Simulation summary

At the r2SCAN meta-GGA level, 2H-carborundum shows an atomic volume of 10.3 A^3/atom. Experiment gives it a volume of 10.34 Å³/atom (diffraction).